Calculated properties

DFT-PBE gives a neutral O vacancy in Hf2CO (R-3m) (28-atom cell) a DOS near EF (about ±0.4 eV) of 0.294 states/eV per atom. DFT-PBEsol gives the Cd2SSe(10-10) surface (P63mc) (film thickness 11.0 Å) an electron affinity χ of 4.74 eV. DFT (LDA) predicts that W-site Mn (MnW) in WMoSi4 (Imma) (25% Mn-doped) has a DOS near EF (about ±0.4 eV) of 0.184 states/eV per atom. DFT (LDA) gives the rock-salt MgTe(001) surface (film thickness 17.9 Å) an electron affinity χ of 4.64 eV. r²SCAN+D3(BJ)-ATM predicts that the ScTe2Sb3Se(11-20) surface (R3m) (film thickness 4.2 Å) has a calculated bandgap of 0.00 eV. HSE06@PBE predicts that a neutral Sb-on-As antisite in Al2AsSb (P-4m2) (32-atom cell) has a calculated maximum gap around the Fermi energy of 1.365 eV and a calculated energy of the lowest unoccupied state relative to the highest occupied state of 1.365 eV. When bulk GaAs0.4P0.6 (alloy, F-43m) is measured, the band gap is 2.1 eV (300 K). r²SCAN+D4 predicts that the Ga5P3As2(11-20) surface (R3m) (film thickness 5.9 Å) has a calculated bandgap of 0.66 eV. DFT-PBEsol predicts that Y2O2Te (I4/mmm) has an a of 3.889 Å, a unit-cell edge length c of 12.30 Å, a D_calc of 6.022 g cm⁻³, a mean nearest-neighbour (NN) spacing of 2.459 Å and a mean interatomic distance between tellurium and its 22 nearest neighbouring atoms of 3.644 Å. DFT-r2SCAN gives the IrPtSi2(010) surface (P21/m) (film thickness 5.4 Å) (remark: doubtful: it includes the strain energy of another functional's geometry) a surface formation energy of 1.98 J m⁻². DFT-PBE gives a thin film exposing the (101) face of PdPt (slab thickness ca. 11 Å, Miller indices {111} in the underlying cubic lattice, Rh substitution at the outermost Pd positions) a mean nearest-neighbour (NN) spacing of 2.750 Å, a height difference Δz between the highest and lowest atoms of 9.105 Å and a substituent–host NN distance in the slab of 2.725 Å. DFT-PBE gives a neutral Co-on-Pd antisite (CoPd) in L12-ordered CoPd3 (32-atom supercell) a DOS near EF (about ±0.4 eV) of 1.415 states/eV per atom, a degree of spin polarisation around EF of -64.68 %, a net magnetic moment of the simulation cell (spin only) of 25.75 Bohr magnetons and a highest spin magnetic moment among all atomic sites of 2.057 Bohr magnetons. LAK predicts that a neutral Ti-on-Hf antisite in Ti2HfCN2 (Imm2) (30-atom cell, from the pure elements) (remark: doubtful: it includes the strain energy of another functional's geometry) has an energy of formation of -0.04 eV. When GaN (P63mc) is measured, the ionisation energy is 7.5 eV (p-type; sum of electron affinity and band gap). WC predicts that the (110) surface of zinc-blende GaN (F-43m) (8.0 Å film) has an ionization energy of 5.80 eV. DFT-PBE predicts that the (001) surface of HfGe2 (Cmcm) (5.6 Å film) has a WF of 4.11 eV. DFT-r2SCAN gives Mg-site In (InMg) (site 1 of 2) in MgS (P63mc) (sublattice concentration 1/16) a substitution energy E_sub of 3.14 eV. DFT-HSE06 gives In2NP (R3m) a calculated bandgap of 0.00 eV. optB88-vdW predicts that TaNbN2 (Imm2) (remark: doubtful: it includes the strain energy of another functional's geometry) has a formation energy from the elements of -1.27 eV atom⁻¹. DFT-PBE predicts that VNiSi (F-43m) has a mean atomic volume of 13.7 Å³/atom. DFT-r2SCAN gives the K2PbPCl(100) surface (Cmmm) (film thickness 13.1 Å) a WF of 2.98 eV. DFT-PBE predicts that Pb substituting for Nb in VNbCN (P3m1) (11.1% Pb) has a DOS near EF (about ±0.4 eV) of 0.484 states/eV per atom. DFT-PBEsol gives Sn-site Pb (PbSn) in MnCoSn2 (Fm-3m) (6.25% Pb-doped) (remark: not the ground state) an a of 6.337 Å, an average distance from the dopant site to its 8 nearest neighbors of 2.838 Å and a relative variation of the volume per atom of 1.268 %. DFT-PBE gives the orthorhombic MgGeN2(010) surface (Pna21) (film thickness 6.6 Å) an electron affinity χ of 3.36 eV. DFT-r2SCAN gives Ge3Sn3Si2 (Cm) (remark: doubtful: it includes the strain energy of another functional's geometry) a formation energy from the elements of 0.10 eV atom⁻¹. DFT-PBE gives the (010) surface of SnGeSTe (Cm) (8.4 Å film) an ionization energy of 4.74 eV. DFT-PBE predicts that a nanosheet of In2GaS3 has a mean nearest-neighbour (NN) spacing of 2.418 Å, a height difference Δz between the highest and lowest atoms of 5.010 Å, an a of 6.612 Å, a mean interatomic distance between indium and its 4 nearest neighbouring atoms of 2.602 Å and a mean interatomic distance between gallium and its 4 nearest neighbouring atoms of 2.429 Å. PBE+D3(BJ) gives a nanosheet of WMoTe4 (Pmn21) (2 layers thick) a cleavage energy Ecl of 0.60 J m⁻². CHGNet 0.3.0 (machine-learned potential) gives the B3 AlP(110) surface (film thickness 7.7 Å) a surface formation energy of 0.53 J m⁻². HSE03 gives the vacancy-ordered double perovskite Cs2SnI6(111) surface (film thickness 20.0 Å) an electron affinity χ of 5.36 eV. PBEsol0 predicts that In-site Sn (SnIn) (next to 1 As and 3 P) in In2AlPAs2 (P3m1) (sublattice concentration 1/8) (remark: doubtful) has a net magnetic moment of the simulation cell (spin only) of 0.000 Bohr magnetons and a highest spin magnetic moment among all atomic sites of 0.000 Bohr magnetons. DFT-PBE gives the Be3Ni(100) surface (I4/mmm) (film thickness 6.3 Å) a WF of 4.68 eV. DFT-r2SCAN gives a neutral vacancy on the B sublattice (VB) (site 1 of 4) in CoNi2B3 (Amm2) (36-atom cell, μi = μi(pure element)) (remark: doubtful: it includes the strain energy of another functional's geometry) an energy of formation of 0.91 eV. DFT-PBE predicts that Ag2ZnSnO4 (C2/m) has a Debye temperature from elastic constants of 300.2 K.